- SrSe3 (space group Aea2): HSE06 computed band gap 1.08 eV
- KTmS2 (space group R-3m): r²SCAN+rVV10 (remark: 4f levels left out) computed band gap 2.68 eV
- monoclinic Ga4NaP3Si (space group Cm, monoclinic): r2SCAN computed band gap 0.00 eV
- Fe3Co4Ga (space group Im-3m): r2SCAN computed band gap 0.00 eV
- triclinic NO3PSi (space group P1, triclinic): HSE06 computed band gap 6.98 eV
- rhombohedral Rb3Sb10Sn6TlZn7 (space group R3c, rhombohedral): HSE06 computed band gap 0.50 eV
- tetragonal O20Ta3V5 (space group P4, tetragonal): r²SCAN+U computed band gap 1.78 eV
- monoclinic B3Li3Nd2O9 (space group P2_1/c, monoclinic): HSE06 (remark: 4f levels left out) computed band gap 6.50 eV
- wurtz-kesterite Ag2S4SiZn: HSE06 computed band gap 2.96 eV [experimental value: optical gap = 3.28 eV (at an unstated temperature, by diffuse reflectance spectroscopy)]
- Cs2PbF6 (space group P-3m1): r²SCAN0 computed band gap 7.28 eV
- Gd2Mn2Ni5Cu3 (space group P2/m): r2SCAN computed band gap 0.00 eV
- monoclinic Ca3HfLaO9Ta (space group P2_1/c, monoclinic): HSE06 computed band gap 5.14 eV